DFT results

stannite-type Cu$_2$FeSnSe$_4$, +1% biaxial strain in the (001) plane / HSE03 / net spin moment 0.0 Bohr magnetons per atom
CoFe [Fd$\bar{3}$m, no. 227] / PBEsol / net spin moment 2.1 Bohr magnetons per atom [experiment: CoFe (Pm-3m): saturation moment per atom 2.42 μB (ordered alloy)]
LaCrGe3 [P63/mmc], -1% biaxial strain in the (0001) plane / revPBE / net spin moment 0.3 Bohr magnetons per atom [experiment: unstrained LaCrGe3 (hexagonal, P63/mmc): saturation moment per atom 0.25 μB]
Cs$_2$Ni$_2$O$_3$F$_2$ [C2/m, no. 12] / PBE+U / net spin moment 0.0 Bohr magnetons per atom